PtAl8 in I4/mmm was studied in r2SCAN, where its V/N equals 15.5 Å³ per atom.
ZrSnO$_4$ in C2/c was studied in r2SCAN, where its V/N equals 11.5 Å³ per atom.
RbLi2VS4 in Ama2 was studied in r2SCAN+rVV10, where its V/N equals 24.6 Å³ per atom.
Within r2SCAN, MnCoSi$_2$ in P2$_1$ is found to have a V/N of 11.1 Å³ per atom.
Mn$_3$Ir$_4$Ga in Pmmm was studied in r2SCAN, where its V/N equals 13.9 Å³ per atom.
Within r2SCAN+rVV10, TaOI$_2$Br in C2/m is found to have a V/N of 29.2 Å³ per atom.
Within r2SCAN, NbRhPt in Cmcm is found to have a V/N of 15.5 Å³ per atom.
Within r2SCAN, tricopper silicide (Cu$_3$Si) in Pm-3m is found to have a V/N of 11.6 Å³ per atom.
Sr4Pd4Sn3 in C2/c was studied in r2SCAN, where its V/N equals 25.8 Å³ per atom.
Rb$_2$LiGeI$_5$ in Cmc2$_1$ was studied in r2SCAN+rVV10, where its V/N equals 38.7 Å³ per atom.
Within r2SCAN, Pt$_2$GaGe in P2$_1$/m is found to have a V/N of 16.2 Å³ per atom.
CaEu$_2$Cu$_2$O$_6$ in C2/c was studied in r2SCAN, where its V/N equals 12.6 Å³ per atom. In the lab, it shows a volume of 12.38 Å³/atom (diffraction).
Within r2SCAN, Sr$_2$RhIr$_3$Si$_4$ in P-4m2 is found to have a V/N of 17.6 Å³ per atom.
CaAg$_2$HgBr$_6$ in R3 was studied in r2SCAN+rVV10, where its V/N equals 28.4 Å³ per atom.
Ca2IrIn8 in P4/mmm was studied in r2SCAN, where its V/N equals 24.1 Å³ per atom.
Within r2SCAN, Au4GaBi2Sb in P2/m is found to have a V/N of 23.1 Å³ per atom.
Ca$_3$Ag$_2$ in P4/mbm was studied in r2SCAN, where its V/N equals 28.8 Å³ per atom.
Within r2SCAN, Y$_3$Fe$_4$B$_4$C$_3$ in I4/mmm is found to have a V/N of 12.0 Å³ per atom.
Within r2SCAN, PbAm$_2$Si$_2$S$_8$ in Cc is found to have a V/N of 23.9 Å³ per atom.
NbGa$_2$ in Pnma was studied in r2SCAN, where its V/N equals 16.1 Å³ per atom.
Ba2AgZn3Sn4 in P-4m2 was studied in r2SCAN, where its V/N equals 25.9 Å³ per atom.
Zn$_2$Ga$_{12}$Al$_5$ in C2/m was studied in r2SCAN, where its V/N equals 17.6 Å³ per atom.
yttrium orthoborate (YBO$_3$) in Pnma was studied in r2SCAN, where its V/N equals 12.0 Å³ per atom. Measurements on YBO3 (Cmcm) find a volume of 10.89 Å³/atom (diffraction).
Within r2SCAN, LaMg$_2$Si$_2$ in P4/mmm is found to have a V/N of 21.7 Å³ per atom.